First-principles data

Q: What does BLYP give for fluorite-type Ga2Au?
A: The G_iso is 13.5 GPa, the tensile modulus (isotropic) is 36.8 GPa, the aggregate Poisson's ratio is 0.359, the elastic constant C11 is 56.5 GPa, the elastic constant C12 is 36.9 GPa and the elastic constant C13 is 36.9 GPa.

Task: estimate the SCAN result for dimorphite (tetraarsenic trisulfide).
Answer: G_iso 4.16 GPa, tensile modulus (isotropic) 10.5 GPa, aggregate Poisson's ratio 0.257, elastic constant C11 13.2 GPa, elastic constant C12 4.1 GPa and elastic constant C13 5.4 GPa

Q: What does vdW-DF3-opt2 give for C15 Mo2Zr?
A: The G_iso is 57.9 GPa, the tensile modulus (isotropic) is 158 GPa, the aggregate Poisson's ratio is 0.367, the elastic constant C11 is 264 GPa, the elastic constant C12 is 166 GPa and the elastic constant C13 is 166 GPa.
As measured, it has a shear modulus of 66.1 GPa (C15 Laves, polycrystal, corrected for porosity, sample contains 5% Mo, pulse-echo ultrasound).

Task: estimate the BLYP result for perovskite samarium scandate.
Answer: G_iso 78.6 GPa, tensile modulus (isotropic) 201 GPa, aggregate Poisson's ratio 0.280, elastic constant C11 281 GPa, elastic constant C12 106 GPa and elastic constant C13 108 GPa

Q: What does rVV10 give for C15 yttrium dialuminide?
A: The G_iso is 62.6 GPa, the tensile modulus (isotropic) is 150 GPa, the aggregate Poisson's ratio is 0.195, the elastic constant C11 is 176 GPa, the elastic constant C12 is 34.8 GPa and the elastic constant C13 is 34.8 GPa.
Experiment gives YAl2 (Fd-3m) a C11 of 171 GPa.

Task: estimate the r2SCAN+U result for cobalt(II) orthosilicate (space group No. 62).
Answer: G_iso 64.9 GPa, tensile modulus (isotropic) 170 GPa, aggregate Poisson's ratio 0.311, elastic constant C11 201 GPa, elastic constant C12 102 GPa and elastic constant C13 105 GPa
In the lab, it shows a shear modulus of 62 GPa (ultrasonic resonance) and a Poisson's ratio of 0.316 (olivine, single crystal, 298 K, Hill average of single-crystal constants, resonance).

Q: What does rVV10 give for CuSe3Br (space group No. 53)?
A: The G_iso is 11.7 GPa, the tensile modulus (isotropic) is 30.3 GPa, the aggregate Poisson's ratio is 0.293, the elastic constant C11 is 72.2 GPa, the elastic constant C12 is 13.8 GPa and the elastic constant C13 is 24.1 GPa.

Task: estimate the PBE0 result for pyrite-type NiS2 (space group Pa-3).
Answer: G_iso 67.3 GPa, tensile modulus (isotropic) 161 GPa, aggregate Poisson's ratio 0.199, elastic constant C11 180 GPa, elastic constant C12 43.7 GPa and elastic constant C13 43.7 GPa

Task: estimate the BLYP result for orthorhombic cobalt monophosphide.
Answer: G_iso 87.9 GPa, tensile modulus (isotropic) 221 GPa, aggregate Poisson's ratio 0.258, elastic constant C11 277 GPa, elastic constant C12 102 GPa and elastic constant C13 95.4 GPa

Task: estimate the B3LYP result for α-boron suboxide.
Answer: G_iso 224 GPa, tensile modulus (isotropic) 510 GPa, aggregate Poisson's ratio 0.137, elastic constant C11 620 GPa, elastic constant C12 119 GPa and elastic constant C13 45.2 GPa
As measured, it has a shear modulus of 203 GPa (ceramic, 298 K, with <1% boron, extrapolated to zero porosity) and a Young's modulus of 459 GPa (ceramic, 298 K, with <1% B2O3, extrapolated to zero porosity).

Q: What does revPBE+D3 give for barium manganese fluoride (space group No. 36)?
A: The G_iso is 19.7 GPa, the tensile modulus (isotropic) is 52.2 GPa, the aggregate Poisson's ratio is 0.325, the elastic constant C11 is 113 GPa, the elastic constant C12 is 34.1 GPa and the elastic constant C13 is 50.7 GPa.

Task: estimate the PBEsol result for trigonal LN.
Answer: G_iso 65.1 GPa, tensile modulus (isotropic) 164 GPa, aggregate Poisson's ratio 0.259, elastic constant C11 198 GPa, elastic constant C12 60.3 GPa and elastic constant C13 68.9 GPa
In experiments on LiNbO3 (R3c), the shear modulus is 66.86 GPa (trigonal, single crystal, 298 K, Hill average of single-crystal constants, adiabatic, ultrasonic pulse), the Young's modulus is 170 GPa, the Poisson's ratio is 0.258 (trigonal, single crystal, 293 K, Hill average of single-crystal constants, adiabatic, resonance), the C11 is 201.25 GPa (single crystal, constant electric field, Brillouin scattering), the C12 is 53 GPa (trigonal, single crystal, 298 K) and the C13 is 75 GPa (single crystal).